1. Bi2Cs3Cu3O6 [No. 166]: HSE06 calculated band-gap energy 2.8 eV
2. BaMg2Sb2 [No. 164]: r²SCAN mean atomic volume 33 Å3/atom [observed: volume = 31.92 Å³/atom (diffraction)]